Simulation summary

We ran r²SCAN on Rh7Ga [Fm-3m] (on the lattice of Co7Ga) (remark: without LO-TO splitting) and found that its highest Γ-point phonon frequency is 414 1/cm.
When double perovskite WMgBa$_{2}$O$_{6}$ is calculated with GGA-PBEsol, the mean atomic volume is 13.1 Å3/atom. Measurements on it find a volume of 13.35 Å³/atom (diffraction).
When CdAlIr$_{4}$Sr$_{4}$Si$_{2}$ [I4mm, no. 107] is calculated with GGA-PBEsol, the density of states within about 0.4 eV of the Fermi energy is 0.423 states/eV per atom, the G$_{H}$ is 35.76 GPa, the isotropic Young's modulus in the Voigt–Reuss–Hill (VRH) scheme is 86.36 GPa, the c$_{11}$ is 155.3 GPa, the c$_{12}$ is 36.14 GPa and the c$_{13}$ is 22.74 GPa.
When Cd$_{2}$SrC$_{3}$N$_{6}$ [C2/m, no. 12] is calculated with LDA, the formation energy from the elements is -0.37 eV per atom.
When Ca4NAsTe [Cmcm] is calculated with r²SCAN+rVV10, the mean atomic volume is 24.3 Å3/atom.
When orthorhombic Cu2GeSe3 [Imm2] (-1% biaxial strain in the (001) plane) is calculated with GGA-PBEsol, the mean atomic volume is 21.0 Å3/atom. As measured, unstrained Cu2GeSe3 (Cc) has a volume of 21.48 Å³/atom (293 K, diffraction).
We ran LDA on rock-salt TaC [Fm$\bar{3}$m, no. 225] (uniaxial strain ε = +3% along [110]) and found that its mean atomic volume is 11.0 Å3/atom. Measurements on unstrained TaC (Fm-3m) find a volume of 11.04 Å³/atom (diffraction).
When SnNi$_{3}$ [I4/mmm, no. 139] is calculated with rev-vdW-DF2, the density of states within about 0.2 eV of the Fermi energy is 0.623 states/eV per atom and the average v$_{F}$ is 4.109 10⁵ m/s.
When Zn$_{3}$BeSTe$_{3}$ [R3m, no. 160] is calculated with GGA-PBEsol, the mean atomic volume is 24.1 Å3/atom.
When Al$_{10}$ReMn [Imm2, no. 44] is calculated with GGA-PBEsol, the bulk elastic modulus is 129 GPa.
We ran r²SCAN+D3(BJ) on HOF [P2$_{1}$2$_{1}$2$_{1}$, no. 19] (external pressure of 4 GPa) and found that its mean atomic volume is 7.9 Å3/atom.
When LiNa$_{2}$SbS$_{4}$ [P$\bar{4}$2m, no. 111] is calculated with GGA-PBEsol, the c$_{33}$ is 19.65 GPa, the c$_{44}$ is 2.44 GPa, the Poisson's ratio ν$_{H}$ in the Hill approximation is 0.288, the v$_{L}$ (polycrystal) is 2.845 km/s, the transverse wave speed c$_{T}$ in a polycrystalline solid is 1.552 km/s and the elastic Debye temperature θ$_{D}$ is 155.4 K.
When BiIn [P4/nmm, no. 129] is calculated with r²SCAN (remark: doubtful: it relaxed to a cell whose proportions differ from the given one's by over 8%), the density of states within about 0.4 eV of the Fermi energy is 0.312 states/eV per atom.
When Hf2AlSi2 [Immm] (+1.6% biaxial strain in the (010) plane) is calculated with HSE, the theoretical electronic band gap is 0.00 eV.
When MgAu2Al [P63/mmc] is calculated with HSE (remark: without LO-TO splitting), the highest Γ-point phonon frequency is 280 1/cm.
We ran WC on SrBaRbO$_{6}$I [R3, no. 146] and found that its conduction-band effective mass is 0.62 m0.
When Cu$_{3}$YGe [P4mm, no. 99] is calculated with rev-vdW-DF2, the mean atomic volume is 16.6 Å3/atom.
When Ag$_{2}$Y$_{2}$Te [P$\bar{6}$m2, no. 187] is calculated with GGA-PBEsol, the mean atomic volume is 25.5 Å3/atom.
We ran r²SCAN on Zr$_{3}$O [P6$_{3}$22, no. 182] and found that its density of states within about 0.2 eV of the Fermi energy is 0.634 states/eV per atom.
We ran HSE on CrMgCl$_{6}$ [R$\bar{3}$, no. 148] (remark: doubtful: the run may have ended in a false, metastable or unconverged electronic or spin state) and found that its density of states within about 0.2 eV of the Fermi energy is 0.392 states/eV per atom and its largest atomic spin magnetic moment is 2.755 μ_B.
We ran HSE06+BSE on InSbO$_{3}$ [Pna2$_{1}$, no. 33] and found that its refractive index at 589 nm including excitonic effects is 2.274.
When NbLiO$_{2}$ [P6$_{3}$/mmc, no. 194] (uniaxial strain ε = -3% along [11$\bar{2}$0]) is calculated with r²SCAN, the strain energy is 11.80 meV per atom and the σ (uniaxial, tension positive) is -13.51 GPa.
We ran HSE on ordered CdS$_{0.2}$Te$_{0.8}$ [R3m, no. 160] (uniaxial strain ε = -1.6% along [1$\bar{1}$00]) and found that its mean atomic volume is 33.1 Å3/atom.
When SnGe2N4 [Imma] (+1% biaxial strain in the (010) plane) is calculated with r²SCAN+D3(BJ)-ATM, the theoretical smallest valence-to-conduction band gap at the same k-point is 1.140 eV.
When As$_{2}$Se$_{3}$ [R$\bar{3}$m, no. 166] (biaxial ε$_{∥}$ = +3.6%, (0001) plane) is calculated with N12-SX, the theoretical smallest valence-to-conduction band gap at the same k-point is 0.641 eV. In experiments on unstrained As2Se3 (phase not stated), the smallest direct gap is 2.0 eV (single crystal, 300 K, optical absorption).
When Ti$_{2}$MgO$_{5}$ [Pmmn, no. 59] is calculated with evGW@r²SCAN, the theoretical electronic band gap is 6.68 eV. In experiments on Ti2MgO5 (Cmcm), the band gap is 3.6 eV (298 K).
We ran GGA-PBEsol on AlCoMn$_{2}$ [F$\bar{4}$3m, no. 216] (uniaxial strain ε = +1% along [001]) (remark: doubtful; without LO-TO splitting) and found that its highest Γ-point phonon frequency is 379 1/cm.
We ran HSE on ScAgSn [F-43m] and found that its mean atomic volume is 22.7 Å3/atom. Measurements on ScAgSn (P-62m) find a volume of 20.94 Å³/atom (293 K, diffraction).
When Al$_{6}$Zn$_{2}$Co [P$\bar{6}$2m, no. 189] is calculated with GGA-PBEsol, the theoretical electronic band gap is 0.00 eV.
When zinc-blende ZnS (uniaxial strain ε = -2% along [001]) is calculated with Stillinger-Weber (force field), the mean atomic volume is 19.7 Å3/atom. Experimentally, unstrained ZnS (F-43m) has a volume of 19.84 Å³/atom (diffraction).
We ran HSE on Rh2CuGa [Fm-3m] and found that its density of states within about 0.2 eV of the Fermi energy is 0.472 states/eV per atom and its average v$_{F}$ is 7.142 10⁵ m/s.
When Al3BP3As [Pmm2] (+1.5% biaxial strain in the (001) plane, other dimensions held) is calculated with MACE-MPA-0 (machine-learned potential), the strain energy is 4.986 meV per atom and the direction-averaged in-plane stress σ$_{ip}$ (positive for tension) is 2.742 GPa.